DFT results

Within r²SCAN+D3(BJ), monoclinic GeP is found to have a mean electron mass of 0.41 m_e.

2H-WSSe (#186) was studied in MS2, where its calculated smallest direct gap equals 1.763 eV. Experiment gives WSSe (alloy, P63/mmc) an optical gap of 1.77 eV (1 layer, micro-photoluminescence peak).